Calculations on NiCo₂CaB₂ (space group Cmmm, no. 65) with r2SCAN yield a maximum magnetic moment on an individual atom of 0.62 μ_B, a magnetization of 0.00 T, an absolute DOS spin polarization at EF of 0.0 % and a magnetic energy difference ΔE = E_other − EFM (lowest-energy other order) of -18 meV per magnetic atom.
Calculations on PdMn₄Te₄ (space group I-42m, no. 121) with r²SCAN+rVV10 yield a maximum magnetic moment on an individual atom of 4.19 μ_B, a magnetization of 0.00 T and a magnetic energy difference ΔE = E_other − EFM (lowest-energy other order) of -309 meV per magnetic atom.
Calculations on monoclinic NiNaO₂ with r²SCAN+rVV10 (remark: the magnetic order is undecided) yield a maximum magnetic moment on an individual atom of 0.83 μ_B, a magnetization of 0.30 T and a magnetic energy difference ΔE = E_other − EFM (lowest-energy other order) of 0.0 meV per magnetic atom. Experiment gives it an ordered moment of 1 μB (monoclinic Jahn-Teller distorted layered structure, powder, for Ni, neutron diffraction).
With r²SCAN+U+rVV10, we obtain for Mn₂Ca₂AsCl₅ (space group P-4m2, no. 115) a maximum magnetic moment on an individual atom of 4.27 μ_B, a magnetization of 0.00 T, an absolute DOS spin polarization at EF of 0.0 % and a magnetic energy difference ΔE = E_other − EFM (lowest-energy other order) of -46 meV per magnetic atom.